First-principles data

Formula  Space group  Case  experimental value  Functional  Remark  Result
amorphous SiO$_{2}$ bearing 4.1 OH groups per square nanometer  -  Si atom (in a molecule with no bond to the surface; bonded to 2 H and 2 N) of intact adsorbed SiH2(NEt2)2, coverage 0.69 per nm²  -  r²SCAN+rVV10  one small patch, and a learned potential made the glass; the surface is metastable, as it has a lower form  shortest Si–H bond 1.47 Å; longest Si–H bond length 1.50 Å; shortest Si–N bond 1.70 Å; longest Si–N bond length 1.74 Å; perpendicular height above the outermost heavy atom of the adsorbate-free substrate -0.4 Å
a-InGaZnO (In:Ga:Zn = 10:1:1)  -  O atom (bonded to 3 In; 3.04 Å from the defect) at an O vacancy holding two H (charge +2; as one H on metal and a hydroxyl; the missing O was bonded to 3 In and 1 Zn; nearest metals In at 1.9 Å, In at 2.3 Å, Zn at 2.6 Å, In at 2.8 Å and In at 3.4 Å)  -  HSE06 on r²SCAN geometries  such values missed their lab check; a learned potential made the glass  ¹⁷O C_Q 4.03 MHz
dissociative electron ionisation of an isolated PtF$_{5}$ molecule into PtF$_{4}$⁺, atomic fluorine and 2 outgoing electrons  -  -  -  ωB97M-V//ωB97X-D3(BJ)  not checked against measurements; far from the other functionals  E$_{th}$ (thermochemical, 0 K) 14.05 eV
gaseous Ga(allyl)Me2  -  name: (allyl)dimethylgallium  -  B2GP-PLYP-D3(BJ)//ωB97X-D3(BJ)  not checked against measurements  vertical ionization energy 8.39 eV; adiabatic ionisation potential (AIP) 7.53 eV; EA_adiab 0.07 eV; vertical detachment energy (VDE) of the anion 0.81 eV
Fe_5 cluster supported on a MoS$_{2}$ monolayer  -  lowest form found, unreacted with the surface  -  r²SCAN+rVV10  this method missed its lab check; rests on an intact structure that is metastable against reacting with the surface  E$_{b}$ = [n E$_{adatom}$/slab − E$_{cluster}$/slab − (n − 1) E$_{slab}$]/n 0.78 eV; binding energy of one atom to the rest of the adsorbed cluster, relative to an isolated adatom (positive if bound) 1.13 eV; E$_{f}$/atom, referenced to the bulk metal 2.04 eV; per-atom atomisation energy of the adsorbed cluster into gas-phase atoms, leaving the clean slab 2.84 eV; fragmentation energy into adsorbed clusters of 3 and 2 atoms 2.20 eV
the gas-phase dissociative ionization e⁻ + Sn(OH)(dmap) → Sn(OH)⁺ + dmap + 2 e⁻  -  dmap: 1-dimethylamino-2-propoxo  -  ωB97M-V//ωB97X-D3(BJ)  not checked against measurements  E$_{th}$ (thermochemical, 0 K) 10.86 eV
perovskite polymorph of KTaO$_{3}$  -  (001) film at -1% biaxial strain, space group P4mm, pseudocubic axes a ≤ b  -  DFT (LDA)  the same calculation in r2SCAN+rVV10 missed its lab check; functionals disagree on how polar it is; the cell is polar, so this may be a frozen ferroelectric's response; r2SCAN+rVV10 missed a lab check of how strain shifts anatase's soft mode; the soft mode is very sensitive to the pseudopotentials  soft TO mode frequency for E ∥ a 141 cm-1; frequency of the soft mode polarized along b 141 cm-1; frequency of the soft mode polarized along c 59 cm-1; ratio of the soft-mode dielectric strength to the ionic permittivity along a 0.81; soft-mode fraction of the ionic dielectric constant along b 0.81; relative contribution of the soft mode to the lattice dielectric constant along c 0.98
third intermediate in the aqueous cleavage of the Si-N bond of Si(NH2)3-NHSiH3 (a cluster model of silicon nitride) by water (helped by acetic acid)  -  3 further explicit waters, etchant at 1 mol/L, associative path; at this point: adduct  -  B3LYP-D4/C-PCM  -  Si–N_LG distance (LG: leaving group) 1.989 Å; new Si–O bond length 1.669 Å; new bond–leaving group bond angle 86 °
gas-phase reaction e + NiBr(NH$_{2}$) → NH$_{2}$⁺ + NiBr + 2e  -  -  -  PBE0-D3(BJ)//ωB97X-D3(BJ)  not checked against measurements  E$_{th}$ (thermochemical, 0 K) 14.16 eV
formation of the Mo(CO)2⁻ product ion from gas-phase Mo(C6H6)(CO)2⁻ by C6H6 loss  -  -  -  ωB97M-V//ωB97X-D3(BJ)  not checked against measurements  fragmentation energy at 0 K 2.91 eV
clean (0001) facet of Ru  -  reaction HfCp(NMe2)3 → C11H22HfN3* + H* (by C-H scission; HfCp(NMe2)3 = (cyclopentadienyl)tris(dimethylamido)hafnium) at a full inhibitor layer of CF3COOH (bound by CF3COOH → C2O2F3* + ½ H2; 6.3 per nm²), 1.57 nm² cell  -  r²SCAN+rVV10  not checked against measurements; from a constrained structure, not a true saddle; the adsorbed precursor is ionized, so this holds only at about one per cell; the inhibitors move aside, over an unknown barrier  transition-state energy relative to the adsorbed state 4.90 eV
cubic CoSi$_{2}$  #225  fluorite-type structure, under a constant hydrostatic pressure of 4 GPa, in shear on (001) along [110], other stresses relaxed, stress and strain counted from the hydrostatic state  -  DFT-r2SCAN  past the first instability in r2SCAN  shear-induced dilatation at 14% shear strain 0.4 %
Cu$_{2}$O(100) with a bridging OH density of 5.6 nm⁻², as a model of the native oxide on Cu  -  reaction O-H* + RuO4 → O* and (RuO4·H)*, 1.43 nm² cell  -  HSE06-D3(BJ)//r²SCAN+rVV10  r2SCAN+rVV10 missed its lab check on barriers; its electronic state is in doubt  transition-state energy relative to the separated reactants -0.85 eV
dissociative electron attachment to gas-phase MoO$_{2}$H yielding H⁻ and MoO$_{2}$  -  -  -  ωB97M-V//ωB97X-D3(BJ)  not checked against measurements  E$_{th}$ (thermochemical, 0 K) 2.27 eV
reaction Mo(C$_{2}$H$_{5}$)I$_{3}$* + H* → MoI$_{3}$* + C$_{2}$H$_{6}$* on the Mo(110) surface  -  -  -  harmonic transition-state theory on r²SCAN+rVV10//rev-vdW-DF2  the same calculation in rev-vdW-DF2 missed its lab check on barriers; a bond is so stretched that an adsorbate may be little more than its pieces; further bonds break past the saddle  log10 of the reverse reaction rate per site in s⁻¹ at unit coverages and 300 °C 7.0
low-density amorphous InGaZnO$_{4}$ (5.24 g/cm³)  -  O atom (neighbours Ga at 1.80 Å (which has 4 O), Zn at 1.95 Å (4 O), Ga at 1.95 Å (5 O)), defect-free, quenched sample 2  -  HSE06 ΔSCF on r²SCAN geometries  not checked against measurements; a learned potential made the glass  O 1s BE shift vs. mean O BE of the defect-free film 0.20 eV
SiO2 on Si(001)  -  Si dangling bond (backed by three Si, a model of the Pb1 centre) near the interface, 0.6 Å into the Si from interface 2, total charge 0, reaction: Si-H + H2O → Si-OH + H2  -  HISS  one path at one site in one model; the products have a lower arrangement; not checked against measurements  energy of the final configuration relative to an isolated uncharged passivated centre and one H$_{2}$O molecule in vacuum 0.07 eV
cubic IrAl  #221  migration of the F interstitial  -  r²SCAN + harmonic transition-state theory  not checked against measurements; the real crystal is probably full of vacancies, unlike this ideal one; most of the impurity would be trapped at vacancies, so a measured diffusivity would be lower  log₁₀[D(100 °C)/(m² s⁻¹)] -13.4; log₁₀[D(400 °C)/(m² s⁻¹)] -10.5; log₁₀[D(800 °C)/(m² s⁻¹)] -9.2; Arrhenius activation energy E$_{a}$ of diffusion at 400 °C 0.47 eV; common logarithm of the diffusion frequency factor D₀ in m²/s at 400 °C -7.0
gas-phase reaction BMe2Ph → BMe2 + Ph  -  -  -  a collision-limit estimate on PBE0-D3(BJ)  not checked against measurements  upper limit of log10 k∞ (k∞ in s⁻¹) at 200 °C -32.2; upper limit of log10 k∞ (k∞ in s⁻¹) at 300 °C -23.1; upper limit of log10 k∞ (k∞ in s⁻¹) at 400 °C -16.7
the gas-phase dissociation Ta(NtBu)H → Ta(NtBu) + H  -  -  -  ωB97M-V//ωB97X-D3(BJ)  not checked against measurements; a ground state's spin is unsure; spin-contaminated; lacks the spin-orbit correction  dissociation energy at 0 K 2.67 eV
tantalum at a Σ5 coincidence-site-lattice symmetric tilt boundary in fcc Ir, (210) plane and [001] tilt axis  -  substituting for Ir, 1.21 solute atoms per nm²  -  DFT-r2SCAN  -  shortest Ta-Ir contact 2.62 Å; Q$_{Bader}$ of solute Ta 1.77 e; expansion normal to the boundary relative to the clean boundary 0.02 Å
substrate-free Hf$_{0.5}$Zr$_{0.5}$O$_{2}$ film with a thickness of 6 cation layers, cut parallel to the (100) plane of the polar Pca21 crystal  -  polar axis c, Hf and Zr in alternate planes, with 1 × (O replaced by 2 F) on each face per 26 Å² cell  -  r²SCAN+rVV10  not checked against measurements  effective coordination number (ECoN) of cation layer 1 from the positive polar face 6.1; effective coordination number (ECoN) of cation layer 2 from the positive polar face 6.6; effective coordination number (ECoN) of cation layer 3 from the positive polar face 6.7; effective coordination number (ECoN) of cation layer 4 from the positive polar face 6.7; effective coordination number (ECoN) of cation layer 5 from the positive polar face 6.6; effective coordination number (ECoN) of cation layer 6 from the positive polar face 6.0
RhSi thermal ALD with sequential Rh(CH$_{2}$CHCH$_{2}$)(CO)$_{2}$ and SiH$_{3}$N(CH$_{3}$)$_{2}$ pulses on Si-terminated RhSi(011) (MnP-type cell with b < a < c)  -  doses: 10 Pa for 2 s then 100 Pa for 10 s, with 5 s purges  -  a mean-field microkinetic model on optB88-vdW//rev-vdW-DF2 (worse than guessing on published processes)  this model missed its lab check; growth from the precursor alone may be false; the model has no sink for the precursor's carbon, so any that stays limits growth; self-limited growth, with solid C favoured  net Rh GPC at 300 °C 11 atoms/nm²; net Si GPC at 300 °C 14 atoms/nm²
SrTiO$_{3}$ (perovskite, 8 f.u.) with Y-for-Sr substitution (×2) and Sr vacancy (×1)  -  lowest arrangement found, stress-free, space group Pmm2, pseudocubic axes a ≤ b ≤ c, single domain at 0 K and fixed strain  -  r²SCAN+rVV10 with PBEsol's Born charges and ε∞  this method missed its lab check; the cell is polar, so this may be a frozen ferroelectric's response; omits the quantum motion that keeps real SrTiO3 non-polar  ⟨ε$_{s}$⟩ 60.0; total (electronic + ionic) dielectric constant along a 76.2; ε$_{b}$(0) 80.1; c-axis static dielectric constant 23.6
otherwise clean silicon (001)-(2×1) surface whose top atomic layer is germanium  -  reaction SiCl2* → SiCl* + Cl* (decomposition of an adsorbed fragment; the group's Cl moves to a surface Ge atom that is two bonds from its site) bridging the two atoms of one dimer (Ge and Ge), 2.36 nm² cell  -  RPBE//r²SCAN+rVV10  not checked against measurements  reaction energy 0.41 eV
LiIrGa2  Fm-3m  -  electron–phonon coupling constant 0.57 (polycrystal, by McMillan's formula, inverted McMillan formula from Tc and the Debye temperature)  DFT-r2SCAN  not checked against measurements  electron-phonon coupling strength λ 0.877; transport EPC constant λ$_{tr}$ 0.867; ω$_{log}$ 8.90 meV
substitutionally doped 2H-WSe$_{2}$ (P63/mmc, Nb on W, site fraction 12.5%, N_Nb = 2.0×10²¹ cm⁻³)  -  bulk layered crystal, periodic array of neutral dopants, at the undoped r2SCAN+rVV10 lattice, no spin-orbit coupling  -  HSE06 on r²SCAN+rVV10 geometries  not checked against measurements  total moment μ$_{tot}$ per dopant 0.31 μ_B; μ(Nb) 0.07 μ_B; magnetic moment on the neighbours of Nb 0.01 μ_B
splitting of a free InCl(NH$_{2}$)$_{2}$ molecule into neutral In(NH$_{2}$)$_{2}$ and Cl fragments  -  -  -  B2GP-PLYP-D3(BJ)//ωB97X-D3(BJ)  not checked against measurements  dissociation energy at 0 K 4.00 eV
hexagonal CdS  -  Ni interstitial (Ni$_\text{i}$), with the pure elements as reservoirs  -  rev-vdW-DF2 with HSE06 band edges  a lower state may be missing; not checked against measurements  defect formation energy with E$_{F}$ halfway between the VBM and CBM 1.40 eV; energetically most favorable charge state, Fermi level halfway between VBM and CBM 1 e
the gas-phase dissociative ionization e⁻ + AlH3(PMe3) → AlH3⁺ + PMe3 + 2 e⁻  -  -  -  PBE0-D3(BJ)//ωB97X-D3(BJ)  not checked against measurements  E$_{th}$ (thermochemical, 0 K) 11.47 eV
HI adsorbed on fluorinated α-Al2O3(0001), with 15.3 bridging F per nm²  -  coverage 0.73 per nm², intact  -  ωB97M-V//r²SCAN+rVV10  not checked against measurements  binding energy to the surface (negative if bound) -0.17 eV
a 3-atom Co cluster on bare Ge(100), with buckled dimers (p(2×2))  -  lowest form found, including any reaction with the surface  -  rev-vdW-DF2  the same calculation in r2SCAN+rVV10 missed its lab check; may include a change of the surface itself; an atom lies within the surface; it reacts with the surface, and a lower structure may well be missing  E$_{f}$/atom, referenced to the bulk metal 0.55 eV; per-atom atomisation energy of the adsorbed cluster into gas-phase atoms, leaving the clean slab 4.62 eV